Formula	Symmetry	Case	Method	Remark	Largest spin moment on one atom [μB]	experimental value
Li2VAlO4	Pmmn	(100) surface, 10.1 Å film	PBE+U	-	1.901	-
manganese metagermanate ilmenite	-	-	revTPSS	-	4.464	ordered moment 4.6 μB (for Mn, 4.2 K, time-of-flight neutron powder diffraction)
rock-salt nickel monoxide	-	-	LDA+U	not the ground state	1.771	ordered moment 1.8 μB (rock salt, for Ni, approximate)
calcite-type ferric borate	-	-	LDA	-	3.986	ordered moment 4.7 μB (for Fe, 77 K)
Ga2SeS	-	neutral Ga-on-Se antisite (Ga_Se) in a sheet, supercell of 32 atoms	HSE06	-	0.184	-
Fe3MnF8	Cmmm	neutral missing F atom (v_F) (site 1 of 3), supercell of 24 atoms	PBEsol	not the ground state	4.447	-
Mn2TeSe	R-3m	-	PBE	-	4.125	-
Si12ON15	P1	-	PBE	-	0.113	-
Mn3CdSe4	P3m1	(0001) biaxial strain, ε_∥ = +2.4%	PBE	-	4.395	-
W2CuLiNaO8	P1	-	r2SCAN	-	0.673	-
AlH3	Pnnm	Ge substituting for Al (site 2 of 2), 8.33% Ge	r2SCAN+D3(BJ)	-	0.164	-
hexagonal La2O3	P-3m1	neutral La vacancy, under +2% of biaxial strain in the (0001) plane, 30-atom cell	PBE	-	0.270	-